DFT results

PBEsol+U run on Mg₃Zn₂CdS₃Se₃ (space group P31m), ε = +2.4% along [0001], all other strain components zero finished: computed band gap = 1.8 eV
GGA-PBE run on BST50 (BaSrTi₂O₆) (space group P4/mmm), +1% axial strain in the [001] direction finished: energy difference ΔE with respect to the unstrained lattice = 0.932 meV atom⁻¹, uniaxial stress (tension positive) = 2.324 GPa
GGA-PBE run on Si5C4Ge (space group R3m), at 2.5 GPa (remark: doubtful: the cell's symmetry or starting geometry may have kept it from a lower structure) finished: mean density of states in a window of roughly ±0.2 eV centred on EF = 0.219 states/eV per atom
LDA run on Cu3Au-type PdCu₃, -2% equibiaxial strain in (001) finished: mean density of states in a window of roughly ±0.2 eV centred on EF = 0.354 states/eV per atom, energy difference ΔE with respect to the unstrained lattice = 6.642 meV atom⁻¹, avg. in-plane stress (+ = tension) = -4.299 GPa
GGA-PBEsol run on Y2ScInN4 (space group I4/mmm) finished: V/N = 13 Å³/atom
r²SCAN run on Ti4VCrC4 (space group C2/m), -1.2% biaxial strain in the (001) plane finished: mean density of states in a window of roughly ±0.2 eV centred on EF = 0.540 states/eV per atom
LDA run on CsCl-type TiRu, under 1.5 GPa finished: V/N = 14 Å³/atom; vs experimental value: TiRu (Pm-3m) at ambient pressure: volume 14.42 Å³/atom (diffraction)
LDA run on LiNbO2S (space group Cc), +2.25% biaxial strain in the (001) plane finished: computed band gap = 0.5 eV
GGA-PBEsol run on Hf₂Ti₅N₇ (space group C2/m), ordered, space group C2/m, 52% unlike pairs finished: mean density of states in a window of roughly ±0.4 eV centred on EF = 0.408 states/eV per atom
GLLB-SC run on GeSi3O8 (space group P-4), +2% uniaxial strain along [100] finished: computed band gap = 8.9 eV
GGA-PBEsol run on Ca₃Hf₃Si₂C₂ (space group P4̄m2) finished: mean density of states in a window of roughly ±0.2 eV centred on EF = 0.475 states/eV per atom
GGA-PBE run on HgCdTe₂ (space group R3m) finished: crystallographic density Dx = 6.500 g cm⁻³, average nearest-neighbour interatomic distance = 2.864 Å, lattice constant a = 4.685 Å, cell length c = 22.91 Å, avg. NN distance at the Hg site (4 neighbors) = 2.874 Å
vdW-DF run on ScAl₃O₆ (space group R3) finished: V/N = 10 Å³/atom
PET-MAD-S 1.6 (machine-learned potential) run on W₄BS (space group I4̄m2) finished: V/N = 14 Å³/atom
HSE06 run on β-NaS (space group P63/mmc), -1% uniaxial strain along [0001] finished: computed lowest direct bandgap = 2.413 eV
PET-OMat-S (machine-learned potential) run on Ti₅Nb₂N₇ (space group C2/m), ordered, space group C2/m, 48% unlike pairs finished: V/N = 10 Å³/atom
revTPSS run on ReMoO₆ (space group Amm2) finished: mean density of states in a window of roughly ±0.2 eV centred on EF = 0.183 states/eV per atom
SevenNet-l3i5 (machine-learned potential) run on Ta₂WCo₉ (space group P3̄m1) finished: elastic stiffness constant C44 = 92.13 GPa, Poisson's ratio (Voigt–Reuss–Hill average) = 0.329, isotropic aggregate VP = 5.709 km/s, aggregate shear-wave velocity VS = 2.882 km/s, ΘD (elastic) = 421.6 K
r²SCAN run on GeSiN₂O (space group Cm) finished: V/N = 13 Å³/atom
LAK run on HgAsNI₂ (space group Amm2) finished: computed band gap = 1.4 eV
GGA-PBEsol run on HfAl (space group P4/mmm) finished: crystallographic density Dx = 9.335 g cm⁻³, average nearest-neighbour interatomic distance = 2.948 Å; vs experimental value: HfAl (amorphous): density 8.34 g/cm³ (mechanically alloyed powder, hot pressed to full density)
optB88-vdW run on Pb₂SSe (space group P4/mmm) finished: relative energy E_rel (reference: Amm2 structure) = -39.72 meV atom⁻¹
GGA-PBEsol run on IrAg₂CuAl₂ (space group P4̄m2), under 8 GPa finished: lattice constant a = 4.276 Å, cell length c = 5.399 Å, crystallographic density Dx = 8.837 g cm⁻³, average nearest-neighbour interatomic distance = 2.445 Å, shortest Ag–neighbor distance in the first coordination shell = 2.429 Å, largest Ag–ligand distance in the first coordination shell = 2.765 Å
HSE06 run on ScTaO4 (space group P21) finished: computed lowest direct bandgap = 4.697 eV